Simulation summary

orthorhombic K3F2Br [Immm, #71] / PET-MAD-S 1.6 (machine-learned potential) / bulk modulus K: 24 GPa
tetragonal PtAuCuIn [I-4m2, #119] / DFT-PBEsol / bulk modulus K: 171 GPa
monoclinic HfTiAu2 [C2/m, #12] / DFT (r2SCAN) / bulk modulus K: 148 GPa
orthorhombic Ag3CuIn [Pnma, #62] / PET-OMAD-S (machine-learned potential) / bulk modulus K: 102 GPa
SnGe3STe3 [Pm] / DFT (r2SCAN) / bulk modulus K: 32 GPa
tetragonal BaCuS2 [P4/mmm, #123] / DFT (r2SCAN) / bulk modulus K: 57 GPa
monoclinic Pt4BiSb3Se4 [Cm, #8] / PET-MAD-S 1.6 (machine-learned potential) / bulk modulus K: 92 GPa
monoclinic Mg2Ir3Zn6 [C2/m, #12] / DFT-PBEsol / bulk modulus K: 145 GPa
tetragonal La2Au2Al [P4/mbm, #127] / SevenNet-l3i5 (machine-learned potential) (remark: doubtful: it relaxed to a cell whose proportions differ from the given one's by over 8%) / bulk modulus K: 59 GPa
orthorhombic Nb5W3 [Cmmm, #65] / DFT (r2SCAN) / bulk modulus K: 222 GPa
orthorhombic Sr2Mg5Ag5 [Pmmm, #47] / SevenNet-0 (machine-learned potential) / bulk modulus K: 46 GPa
cubic ScHfIrCo [F-43m, #216] / PET-OMat-S (machine-learned potential) / bulk modulus K: 155 GPa
monoclinic Ba4Ca8Al3Pb [Cm, #8] / PET-OMat-S (machine-learned potential) / bulk modulus K: 20 GPa
Co5Ga6 [Immm] / MACE-MPA-0 (machine-learned potential) / bulk modulus K: 152 GPa
triclinic Fe8Pt6CoPd [P-1, #2] / PET-OMat-S (machine-learned potential) / bulk modulus K: 176 GPa
tetragonal Ba2LiAg3Ge4 [P-4m2, #115] / PET-OMat-S (machine-learned potential) / bulk modulus K: 50 GPa
rhombohedral Ti2FeCoSb2 [R3m, #160] / PET-OMat-S (machine-learned potential) / bulk modulus K: 125 GPa
CdZn3S3Te [Imm2] / PET-OMat-S (machine-learned potential) / bulk modulus K: 55 GPa
orthorhombic Pd2P [Cmc21, #36] / MACE-MPA-0 (machine-learned potential) (remark: doubtful: it relaxed to a cell whose proportions differ from the given one's by over 8%) / bulk modulus K: 139 GPa
tetragonal MgScZr [P4/nmm, #129] / DFT-PBEsol / bulk modulus K: 59 GPa
orthorhombic Pd3Pt9Al4 [Amm2, #38] / PET-OMat-S (machine-learned potential) / bulk modulus K: 196 GPa
tetragonal CrCo4Ga3 [P4/mmm, #123] / DFT-PBEsol / bulk modulus K: 209 GPa
monoclinic HfSnPtSe6 [Cm, #8] / MACE-MPA-0+D3(BJ) (machine-learned potential) / bulk modulus K: 38 GPa
monoclinic Zr3Ti5Cd4Au4 [Pm, #6] / PET-OMat-S (machine-learned potential) / bulk modulus K: 101 GPa
tetragonal Ti2Nb2CN3 [P4/mmm, #123] / DFT-PBEsol / bulk modulus K: 311 GPa
tetragonal FePd3 [I4/mmm, #139] / MEAM (force field) / bulk modulus K: 175 GPa [lab value: FePd3 (atomically ordered cubic (Cu3Au type), Pm-3m): bulk modulus = 183 GPa (high-pressure powder neutron diffraction)]
orthorhombic BaMgSnAs2 [Cmc21, #36] / DFT-PBEsol / bulk modulus K: 39 GPa
ZrSnS4 [Imma] / optB88-vdW / bulk modulus K: 41 GPa
tetragonal TaNb2C3 [P4/nmm, #129] / DFT-PBEsol / bulk modulus K: 328 GPa
monoclinic Cd2Zn4S2TeSe3 [C2, #5] / Stillinger-Weber (force field) / bulk modulus K: 75 GPa
orthorhombic Ca2SiTe4 [Cmmm, #65] / DFT-PBEsol / bulk modulus K: 31 GPa
monoclinic AlInSe2 [Cm, #8] / r2SCAN+D3(BJ) / bulk modulus K: 28 GPa